Experimentally, PdCu (Pm-3m) at ambient pressure has a volume of 13.34 Å³/atom (diffraction). Within rSCAN, PdCu (R-3m, rhombohedral) (at 3 GPa) is found to have a volume per atom of 13 Å^3/atom.
Within SevenNet-0 (machine-learned potential), Hf2TaWNi2Si6 (Cm) (remark: without LO-TO splitting) is found to have a maximum zone-center phonon frequency (no LO-TO splitting) of 425 cm^-1.
Zr2TiSe3Te3 (P3m1, trigonal) was studied in r2SCAN+rVV10, where its volume per atom equals 27 Å^3/atom.
SrLi2Cu (Cmcm) was studied in DFT (PBEsol), where its lowest zone-center optical phonon frequency (negative if imaginary) equals 53.26 cm^-1.